Calculations on ZrTlS₂ (space group P6₃/mmc) (NM calculation) with r2SCAN yield a volume of 26.1 Å3/atom.
With PBE, we obtain for Heusler Pd₂MgSb a ΔHf of -0.59 eV atom⁻¹.
With r2SCAN, we obtain for Pd4Pt3Cu4 (space group C2/m) a volume of 13.9 Å3/atom.
Experiment gives Fe2O3 (R-3c) a cohesive energy of 5.04 eV per atom (heats of formation). Experiment gives Fe2O3 (haematite, R-3c) a density of 5.3 g/cm³ (specific gravity). With PBE, we obtain for ferric oxide (space group P3₁21) a calculated density of 3.37 g/cm^3, an energy above the convex hull of competing phases of 114 meV per atom and a cohesive energy (E_coh) of 5.01 eV atom⁻¹.
In the lab, Ag2Te (P21/c) shows a volume of 22.58 Å³/atom (295 K, diffraction). Calculations on silver telluride (space group P2₁2₁2₁) with PBE yield a volume of 23.8 Å3/atom.
With r2SCANh, we obtain for Bi₂SrO₆ (space group P3̄1m) a ΔHf of -1.45 eV atom⁻¹.
Calculations on KH₃PO₄Cl (space group P3) with r2SCAN+rVV10 yield a ΔHf of -1.75 eV atom⁻¹.
With r2SCAN, we obtain for PdGdAs (space group P6₃mc) (remark: the magnetic order is undecided) a highest magnetic moment on any atom of 7.03 μ_B, a saturation magnetisation μ_0M_s of 1.34 T, an absolute DOS spin polarization at EF of 78 % and an energetic preference for ferromagnetism over the lowest-lying alternative ordering of 0.0 meV per magnetic atom.
With the learned potential PET-OMATPES, at its own relaxed structure and not DFT's, we obtain for Pb2FeSbO6 (space group C2/m) a volume V after geometry optimisation with a machine-learned force field of 15.76 Å3/atom, a ML-potential energy of formation for structures optimised with the same potential of -1.419 eV atom⁻¹ and an energy relative to competing phases from a machine-learning potential at its own optimized geometries of 76 meV per atom.
With r2SCAN, we obtain for Mn2Ni2SbAs (space group P-4m2) a ΔHf of -0.38 eV atom⁻¹.
Calculations on Sr3PCl3 (space group Pm-3m) with PBEsol's bands and phonons, by Fröhlich's formula yield a Fröhlich polaron coupling constant (electron or hole, whichever is larger) of 2.1.
With PBE0, we obtain for Ga₂Lu₃B₃O₁₂ (space group Ia3̄d) a calculated energy gap of 5.57 eV.
With PBE, we obtain for hexagonal MnNiGa (space group P63/mmc) a magnetization M of 1.09 μB/atom.
Calculations on In₃Pd₂IrCa₃ (space group P6̄2m) (NM calculation) with r2SCAN yield a calculated energy gap of 0.00 eV.
Calculations on InNaS₂ (space group I4₁/amd) with r2SCAN+rVV10 yield a weight loss as sulfur in the first decomposition step of 19.1 %.
Calculations on silver perrhenate (space group I4₁/amd) with DD-r2SCANH with spin-orbit coupling yield an offset of the lowest direct gap above the band gap computed with DD-r²SCANH of 0.06 eV.